Task: estimate the PBEsol result for Ba1 Cu4 Te2 (041) in Cmmm.
Answer: surface energy σ 0.44 J m-2

Task: estimate the r2SCAN+rVV10 result for Cu3 O19 Ta7 in P6$_{3}$/m.
Answer: ΔH$_{f}$ -2.71 eV atom⁻¹

Task: estimate the HSE06 result for Ba2LaTaO6 in P21/c (temperature: 300).
Answer: c-axis lattice thermal conductivity at 300 K from the Boltzmann transport equation with HSE06 1.09 W/(m·K)

Task: estimate the r2SCAN result for full-Heusler Ru$_{2}$TiSn.
Answer: density ρ 10.02 g/cm³, decomposition energy (negative if stable) -137 meV/atom and cohesive energy 5.78 eV atom⁻¹

Task: estimate the derived from displacements and Berry phases for the dielectric response (r2SCAN) result for Al2 O5 V1 in C2/c.
Answer: wavenumber of the lowest infrared-active vibration 198 cm⁻¹

Q: What does HSE06 give for ordered Sb$_{2}$Se$_{1.5}$S$_{1.5}$ in P2$_{1}$/m?
A: The calculated band gap is 1.53 eV.
In experiments on Sb2Se1.5S1.5 (alloy, Pnma), the band gap is 1.33 eV (nanostructure, optical absorption).

Task: estimate the PBEsol result for ordered LiZnIn$_{0.5}$Ga$_{2.5}$As$_{4}$ in Pmm2.
Answer: ΔH$_{f}$ -0.34 eV atom⁻¹

Q: What does r2SCAN give for Nb2 Ni1 in P4$_{2}$/mnm?
A: The volume is 15.4 Å^3/atom.

Q: What does r2SCAN give for As2 Ba2 Cl1 La1 (0001) in P$\bar{3}$m1?
A: The valence band maximum below the vacuum level is 3.72 eV.

Q: What does HSE06 give for Rb1 Sb1 Se1 Te1 in P1?
A: The calculated lowest direct bandgap is 1.37 eV and the calculated band gap in the presence of spin-orbit coupling is 1.22 eV.

Task: estimate the r2SCAN, from the optical spectrum result for Au1 Ga1 Mg1 in P4/nmm.
Answer: plasma frequency of the conduction electrons 7.20 eV

Q: What does r2SCAN give for β-iron monoboride?
A: The density ρ is 6.81 g/cm³, the decomposition energy (negative if stable) is 20 meV/atom and the N(E$_{F}$) is 0.42 per eV per atom.
As measured, it has a density of 6.75 g/cm³.